DFT results

According to EAM (force field), trigonal intermetallic Ti5Mo (#164) has an atomic volume of 17 A^3/atom.

According to LDA, trigonal TiV2SiC4 (#156) has an electronic density of states near the Fermi level (within about 0.2 eV) of 0.518 states/eV per atom.

According to vdW-DF-cx, orthorhombic arsenious sulfide (#62) (remark: doubtful: it includes the strain energy of another functional's geometry) has a heat of formation of -0.2 eV atom⁻¹. In experiments on As2S3 (P21/c), the formation enthalpy is -91.61 kJ/mol (298 K, fluorine bomb calorimetry).

According to HSEsol+SOC, tetragonal intermetallic ScAuGaAl4 (#123) has an atomic volume of 17 A^3/atom.

At the HSE06 level, rhombohedral LiScTe2 (lithium scandium telluride) (#166) shows a calculated band gap of 1.2 eV.

According to vdW-DF-cx, hexagonal trisodium phosphide has an average electron effective mass of 0.08 mₑ.

At the r2SCAN level, orthorhombic intermetallic IrGa2 (#71) shows an atomic volume of 17 A^3/atom. Measurements on IrGa2 (Cmcm) find a volume of 15.32 Å³/atom (diffraction).

At the rVV10 level, TiTe3 (Cmcm) shows an electronic density of states near the Fermi level (within about 0.2 eV) of 0.381 states/eV per atom.